Computed values

| crystal | symmetry | case | functional | result | experiment |
|---|---|---|---|---|---|
| monoclinic hafnium dioxide | P2₁/c | -3% biaxial strain in the (100) plane | DFT (PBE) | perpendicular strain ε_⊥ along the (100) normal 2.142 % | - |
| cinnabar HgTe | P3121 | - | PET-OMAD-S (machine-learned potential) | volume per atom 29.9 Å3/atom | HgTe (F-43m): volume = 34.01 Å³/atom (diffraction) |